r2SCAN+rVV10 predicts that BaCu4As2 (space group #65) has an average volume per atom of 18.1 Å³/atom. As measured, BaCu4As2 (R-3m) has a volume of 18.09 Å³/atom (diffraction). r2SCAN meta-GGA gives Ra2Mg (space group I4/mmm) an average volume per atom of 55.4 Å³/atom. r2SCAN meta-GGA gives Pb2InSbO6 (space group #146) an average volume per atom of 13.8 Å³/atom. r2SCAN meta-GGA predicts that Rb2BaCeO4 (space group #12) has an average volume per atom of 20.0 Å³/atom. r2SCAN+rVV10 predicts that LaTe2O5Cl (space group #2) has an average volume per atom of 17.7 Å³/atom. r2SCAN meta-GGA predicts that La6BiO6(SeO3)2(OH)Se2 (space group #1) has an average volume per atom of 17.5 Å³/atom. r2SCAN meta-GGA gives Re2Pt2B (space group #194) an average volume per atom of 13.3 Å³/atom. r2SCAN+rVV10 predicts that YHg2 (space group #191) has an average volume per atom of 23.4 Å³/atom. When it is measured, the volume is 23.23 Å³/atom (diffraction). r2SCAN meta-GGA gives Li2TaVO6 (space group #146) an average volume per atom of 9.9 Å³/atom. DFT (PBEsol) predicts that CsCl-type ThBi has an average volume per atom of 29.4 Å³/atom. r2SCAN meta-GGA predicts that NaLuF4 (sodium lutetium fluoride) (space group #141) has an average volume per atom of 12.5 Å³/atom. r2SCAN meta-GGA gives AgBiO3 (silver bismuthate) (space group #148) an average volume per atom of 14.7 Å³/atom. In the lab, AgBiO3 (R-3) shows a volume of 14.81 Å³/atom (diffraction).